{"formula": "ZnHgO2", "sg": "C2/c", "case": "-4.5% biaxial strain in the (001) plane, other dimensions held", "xc": "WC", "computed smallest direct gap [eV]": 1.150}
{"formula": "niobium vanadium germanide Nb₃V₂Ge", "sg": "Cmmm", "xc": "OFR2", "density of states within about 0.4 eV of the Fermi level [states/eV per atom]": 1.034}
{"formula": "InGaPBi", "sg": "P3m1", "xc": "HSE12s", "computed band gap [eV]": 0.00}
{"formula": "MgZnCd2Te4", "sg": "Cm", "xc": "rSCAN", "computed band gap [eV]": 1.52}
{"formula": "Cr2Pt3", "sg": "I4/mmm", "xc": "PBEsol+SOC", "remark": "doubtful", "magnetic moment [μB/atom]": 0.14}
{"formula": "ordered In₀.₅Ga₀.₅S", "sg": "R3m", "xc": "PET-OMat-S+D3(BJ) (machine-learned potential)", "remark": "without LO-TO splitting", "highest zone-center phonon [cm-1]": 330}
{"formula": "lithium tantalum selenide Li₃TaSe₄", "sg": "P4̄3m", "xc": "PET-OMat-S (machine-learned potential)", "shear modulus (Hill average) [GPa]": 5.20, "Young's modulus (Hill average) [GPa]": 13.16, "elastic constant C11 [GPa]": 24.82, "elastic constant C12 [GPa]": 1.65, "elastic constant C44 [GPa]": 2.83, "Poisson's ratio (Hill average)": 0.266}
{"formula": "CuPt₄ intermetallic", "sg": "I4/m", "case": "+1.6% (001) biaxial strain, out-of-plane dimension fixed", "xc": "r2SCAN+SOC", "computed band gap [eV]": 0.00}
{"formula": "CsRb₂AsF₆", "sg": "R3", "xc": "CAM-B3LYP", "computed smallest direct gap [eV]": 9.338, "shear modulus (Hill average) [GPa]": 5.74, "Young's modulus (Hill average) [GPa]": 15.75, "elastic constant C11 [GPa]": 32.07, "elastic constant C12 [GPa]": 24.64, "elastic constant C13 [GPa]": 13.83}
{"formula": "tantalum tungsten silicide TaW₂Si₆", "sg": "C222", "xc": "DFT-r2SCAN", "formation energy [eV/atom]": -0.31}
{"formula": "ordered In₀.₂Ga₀.₆Al₀.₂P", "sg": "Imm2", "xc": "DFT-r2SCAN", "lowest optical phonon at the zone centre (negative if imaginary) [cm⁻¹]": 66.31, "mean lattice thermal conductivity at 300 K [W/(m K)]": 35.06, "mean lattice thermal conductivity at 300 K with a single isotope of each element [W/(m K)]": 36.16}
{"formula": "beta-MoB₂", "sg": "R3̄m", "expt.": "MoB2 (P6/mmm): volume = 8.36 Å³/atom (diffraction)", "xc": "PET-OMat-S (machine-learned potential)", "volume [Å³/atom]": 9.2}
{"formula": "CsRbNa₂TiTe₄", "sg": "P2", "xc": "DFT (LDA)", "volume [Å³/atom]": 37.4}
{"formula": "ScRhPt₂ intermetallic", "sg": "P4/mmm", "case": "uniaxially strained by -1% along [100]", "xc": "DFT-HSE06", "volume [Å³/atom]": 15.2}
{"formula": "LaNiAl intermetallic", "sg": "P6̄2m", "xc": "r2SCAN+rVV10+SOC", "volume [Å³/atom]": 19.8}
{"formula": "ordered LaTa₁.₅Nb₀.₅Ru₃", "sg": "I4mm", "xc": "PET-OMat-S (machine-learned potential)", "bulk modulus [GPa]": 151}
{"formula": "ordered InP₀.₈Sb₀.₂", "sg": "I4̄m2", "xc": "PET-OMat-S (machine-learned potential)", "bulk modulus [GPa]": 52}
{"formula": "cesium rubidium indium fluoride Cs₂RbInF₆", "sg": "R3̄", "xc": "DFT-PBEsol", "lowest optical phonon at the zone centre (negative if imaginary) [cm⁻¹]": 19.52, "mean electronic relative permittivity": 2.295, "long-wavelength refractive index (mean over directions)": 1.515, "birefringence (extraordinary less ordinary index)": -0.001}
{"formula": "Mg₂SnS₃O", "sg": "Cm", "xc": "vdW-DF-cx", "volume [Å³/atom]": 21.3}
{"formula": "NbTiPd₂Cu₂Al₂", "sg": "P4̄m2", "xc": "DFT-HSE06", "density of states within about 0.2 eV of the Fermi level [states/eV per atom]": 0.222}
{"formula": "yttrium tungsten oxide Y₆WO₁₂", "sg": "R3̄", "case": "under biaxial strain of +1.5% in the (112̄0) plane", "xc": "DFT-HSE06", "computed smallest direct gap [eV]": 4.663}
{"formula": "CdMgSSe", "sg": "R3m", "case": "+1.5% biaxial strain in the (0001) plane", "xc": "DFT (LDA)", "energy relative to the unstrained cell [meV/atom]": 3.307, "mean in-plane stress, positive in tension [GPa]": 1.441}
{"formula": "RuAgZn₂ intermetallic", "sg": "P4/mmm", "xc": "vdW-DF3-opt1", "density of states within about 0.2 eV of the Fermi level [states/eV per atom]": 0.402, "mean Fermi velocity [10⁵ m/s]": 4.519}
{"formula": "potassium indium tungsten oxide KInW₂O₈", "sg": "P3̄m1", "xc": "DFT-r2SCAN", "formation energy [eV/atom]": -2.24}
{"formula": "Al5P2As3", "sg": "I-4m2", "xc": "PBE0", "computed smallest direct gap [eV]": 2.906}
{"formula": "Be2Ti", "sg": "P6/mmm", "xc": "RPA@r2SCAN", "formation energy [eV/atom]": -0.16}
{"formula": "ordered Al₀.₅Ga₀.₅", "sg": "P6̄m2", "xc": "TPSS", "remark": "doubtful", "mean Fermi velocity [10⁵ m/s]": 14.97}
{"formula": "titanium bismuth sulfide TiBiS₂", "sg": "P6̄m2", "case": "shear strain of +1.8% between the [112̄0] and [0001] directions", "xc": "DFT-HSE06", "computed band gap [eV]": 0.00}
{"formula": "Zr₂NbCN", "sg": "C2", "xc": "DFT-r2SCAN", "electron-phonon coupling constant λ": 0.318, "electrons' mean free path at 300 K [nm]": 6.112}
{"formula": "BaMgHg₂Al₂ intermetallic", "sg": "P3̄m1", "xc": "DFT-r2SCAN", "formation energy [eV/atom]": -0.30}
{"formula": "strontium silver selenide SrAg₂Se₂", "sg": "P3̄m1", "xc": "HSE12s", "computed band gap [eV]": 1.61}
{"formula": "lutetium aluminum tungsten oxide LuAlWO₆", "sg": "P312", "case": "keeping the LaAlWO₆ lattice", "xc": "HISS", "computed band gap [eV]": 5.21}